Computed values

ordered Ga0.375Al0.625P0.125As0.875 (No. 160) / DFT-PBEsol / average volume per atom 23 A^3/atom
Rh7Au2 (P-31m) / hybrid DFT (HSE06) (remark: doubtful: it includes the strain energy of another functional's geometry) / ΔH_f 0.2 eV per atom
C14H8N2 (P21), at 3 GPa / PET-MAD-S 1.6+D3(BJ) (machine-learned potential) / average volume per atom 9 A^3/atom [experiment: C14H8N2 (P21) at ambient pressure: volume 10.79 Å³/atom (173 K, diffraction)]
orthorhombic lanthanum tantalate / DFT (r2SCAN) / theoretical electronic band gap 3.8 eV